Compound; Symmetry; System; Functional; Result; observed
Ir₅Ac₂B₄; Fmmm, orthorhombic; -; PBE; calculated band gap Eg 0.00 eV; -
wurtzite AlAs; P63mc; -; HSE06+D3; "calculated lowest direct bandgap 2.62 eV; ρ 3.82 g cm⁻³; decomposition energy (negative if stable) 7 meV per atom"; "AlAs (F-43m): smallest direct gap = 3.02 eV (300 K); AlAs (cubic, F-43m): density = 3.76 g/cm³ (300 K)"
BN: monolayer hexagonal BN with 2 O added, and 1 B and 2 N removed, structure 288ebc; -; -; our DFT code (PBEsol); energy relative to the initial configuration -2.78 eV; -
NbOCl₃ (niobium(V) oxychloride); C2/c, monoclinic; -; r2SCAN+rVV10; average volume per atom 24.6 Å^3/atom; NbOCl3 (P-421m): volume = 23.43 Å³/atom (diffraction)
Ag(100)|MgO|MnO|NiO at −0.5% strain; -; -; VASP (PBE+U); "E_vac − EF 3.72 eV; E_ordering 52.6 meV; separation work 0.432 J m⁻²"; -
Na6MgCl8; Fm-3m; -; r2SCAN+U, scaled to measurement; photoluminescence (PL) emission energy of divalent manganese from r2SCAN with a Hubbard U correction 1.99 eV; -
TiRe (B₂) phase at Re richness 0.26; -; -; PBE surface energies in the Wulff construction; dominant-facet area fraction 91.0 %; -
Cu₆La₂Ba(0001); P6/mmm, hexagonal; another cut; r2SCAN; γ_surf 0.84 J m⁻²; -
Pd2In3Sn; P-4m2; -; r2SCAN; heat of formation -0.46 eV atom⁻¹; -
cadmium complexed with phosphorus in GaN; -; -; HSE06 with charge correction, and PBE+U band edges corrected to HSE06; "defect level (VBM = 0) 1.342 eV; luminescence photon energy 1.73 eV"; -
MgBa₂Ge₂(100); P4/mbm, tetragonal; -; r2SCAN; γ_surf 0.50 J m⁻²; -
CaF2-type nickel disilicide; -; -; PBE; heat of formation -0.35 eV atom⁻¹; formation enthalpy = -87.7 kJ/mol
Co₂YPrI; P-6m2, hexagonal; -; PBEsol; "ρ 6.98 g cm⁻³; DOS at the Fermi level 0.87 per eV per atom"; -
fcc protactinium metal; -; -; r2SCAN; "ρ 15.28 g cm⁻³; decomposition energy (negative if stable) 32 meV per atom; cohesive energy Ec 6.34 eV atom⁻¹; DOS at the Fermi level 1.51 per eV per atom"; "Pa (I4/mmm): cohesive energy = 606.7 kJ/mol (standard enthalpy of atomisation); Pa (bct, I4/mmm): density = 15.4 g/cm³"
GaIr(201); P2₁3, cubic; -; r2SCAN; γ_surf 1.91 J m⁻²; -
CuReZrHf(110); F-43m, cubic; -; r2SCAN+rVV10; γ_surf 2.32 J m⁻²; -
wolframite-type GaTaO4; P2/c; -; r2SCAN; magnetic moment per atom 0.00 μB/atom; -
BaMg₂S₃O₁₂; R-3c, rhombohedral; -; DD-r2SCANH with spin-orbit coupling; bandgap difference (lowest direct − fundamental, DD-r2SCANH) 0.00 eV; -
Pt3Ge/Ir/Rh(111) at −2% strain, 150 °C; -; -; RPBE harmonic vibrations; M–CO stretching frequency of atop CO 484 cm^-1; -
TiZrAs; I4/mmm, tetragonal; -; r2SCAN+rVV10; magnetic moment per atom 0.00 μB/atom; -
ScAlF6; R-3; (01-12) surface; r2SCAN+rVV10; γ_surf 0.93 J m⁻²; -
WS3; P21/m; -; r2SCAN+rVV10; "ρ 5.91 g cm⁻³; decomposition energy (negative if stable) 277 meV per atom; cohesive energy Ec 4.82 eV atom⁻¹; DOS at the Fermi level 0.15 per eV per atom"; -
HgK₂O₂; I4/mmm, tetragonal; N_{O} defect; r2SCAN+rVV10, against HSE06's band edges; "donor ionisation energy (EC − ED) 2.78 eV; dopant acceptor ionisation energy (Ea − Ev) 2.63 eV; trap depth of the deepest defect level, relative to the nearest band edge 0.74 eV"; -
MgO host cell + 1 C + 1 O + 3 H − 1 Mg (total charge +1, structure ID 87241d); -; -; our DFT code (PBEsol); energy relative to the initial configuration -0.02 eV; -